Within DFT (PBEsol), GeSi3C3Sn in C2 is found to have a lattice parameter along the a axis of 10.63 Å, a lattice constant b of 4.789 Å, a lattice constant c of 9.584 Å, a density ρ of 4.683 g/cm^3, a mean nearest-neighbour distance of 1.989 Å and an angle between the a and c axes of the conventional cell of 115.0 °.
Within DFT (r2SCAN), rhombohedral trinickel tellurate in R3 (treated as non-magnetic) (remark: doubtful) is found to have a lattice parameter along the a axis of 5.095 Å and a lattice constant c of 13.63 Å. Measurements on Ni3TeO6 (trigonal (rhombohedral lattice), corundum-related, R3) find a = 5.11, c = 13.74 Å (300 K, hexagonal setting, X-ray diffraction).